1. InGa3N4 (space group P-4m2), +2.25% uniaxial strain along [100]: GLLB-SC computed min. direct gap 1.696 eV [lab value: InGa3N4 (alloy, P63mc): band gap = 2.55 eV (film, 105 nm, 295 K, optical transmission)]